DFT results

- AlGaP2 (space group P3m1): PET-OMat-S (machine-learned potential) cell volume per atom 21 A^3/atom
- HfMoS2Te2 (space group P3m1): rev-vdW-DF2 cell volume per atom 23 A^3/atom
- CsPbClI2 (space group Pmmm): PBE cell volume per atom 46 A^3/atom
- ZrSn2PtS8 (space group C2/m): PBEsol cell volume per atom 22 A^3/atom
- HfNbTi2Si4 (space group Pmmm): r2SCAN cell volume per atom 16 A^3/atom
- La2PbSnO6 (space group P4/mmm): PBEsol cell volume per atom 15 A^3/atom
- In4Se3S (space group P3m1): PET-OMAD-S+D3(BJ) (machine-learned potential) cell volume per atom 27 A^3/atom
- MnFe (space group P4/mmm), (100) plane strained biaxially by -1.5%: MEAM (force field) cell volume per atom 12 A^3/atom
- ScAlGaN3 (space group Cm): PBEsol cell volume per atom 12 A^3/atom
- HgCdSeTe (space group P2221): r2SCAN cell volume per atom 32 A^3/atom
- Ga2AlInO6 (space group R3): PBEsol cell volume per atom 10 A^3/atom
- boron nitride (space group F-43m): WC cell volume per atom 6 A^3/atom; vs expt.: volume = 5.91 Å³/atom (diffraction)
- AsSb (space group Cmc21): LDA cell volume per atom 25 A^3/atom; vs expt.: AsSb (R-3m): volume = 25.35 Å³/atom (diffraction)
- CdHgSTe (space group P3m1): r2SCAN+SOC cell volume per atom 30 A^3/atom
- BaCaW2O8 (space group I-4), at 15 GPa: PBE cell volume per atom 13 A^3/atom
- cubic dititanium carbide, (110) plane strained biaxially by -1.6%: GFN1-xTB (tight binding) cell volume per atom 13 A^3/atom
- Ruddlesden-Popper Sr2TiO4 (space group I4/mmm), -1% biaxial strain in the (110) plane: PET-OMat-S (machine-learned potential) cell volume per atom 14 A^3/atom; vs expt.: unstrained Sr2TiO4 (I4/mmm): volume = 13.58 Å³/atom (diffraction)
- Mn6InGaC2 (space group Fm-3m), ferromagnetic order: PBEsol cell volume per atom 11 A^3/atom
- HfSnS4 (space group Cmmm), (001) plane strained biaxially by -0.8%: PBEsol cell volume per atom 22 A^3/atom
- Ni4In3Al3 (space group P2/m), uniaxial [100] strain of +1.2%: MACE-MPA-0 (machine-learned potential) cell volume per atom 16 A^3/atom
- Ba2PbSnO6 (space group Fm-3m), P = 6 GPa: rVV10 cell volume per atom 15 A^3/atom
- WMoS4 (space group P-6m2): GFN1-xTB (tight binding) (remark: doubtful: it relaxed to a cell whose proportions differ from the given one's by over 8%) cell volume per atom 17 A^3/atom
- Si5CGe4 (space group I-4m2), (001) plane strained biaxially by -1%: GFN1-xTB (tight binding) cell volume per atom 20 A^3/atom
- cubic Laves phase HfV2: RPBE cell volume per atom 17 A^3/atom; vs expt.: volume = 16.80 Å³/atom (diffraction)
- ZrN (space group P63/mmc): CHGNet 0.3.0 (machine-learned potential) cell volume per atom 12 A^3/atom; vs expt.: ZrN (Fm-3m): volume = 11.99 Å³/atom (diffraction)
- Ba3SeTe2 (space group P-6m2), ordered, space group P-6m2, 19% unlike pairs: PBEsol cell volume per atom 40 A^3/atom
- zincblende tantalum(IV) carbide: PET-OMAD-S (machine-learned potential) cell volume per atom 14 A^3/atom; vs expt.: TaC (Fm-3m): volume = 11.04 Å³/atom (diffraction)
- BSbO4 (space group I41/amd): LDA cell volume per atom 9 A^3/atom
- Ge4As2BrI (space group Cm): PBEsol cell volume per atom 24 A^3/atom
- Hg5S4Te (space group I-4m2), (100) plane strained biaxially by +2%: MACE-MPA-0 (machine-learned potential) cell volume per atom 30 A^3/atom
- CdZn3O4 (space group P3m1): PET-OMAD-S+D3(BJ) (machine-learned potential) cell volume per atom 13 A^3/atom
- YAuTi2O6 (space group Pmn21): PW91 cell volume per atom 12 A^3/atom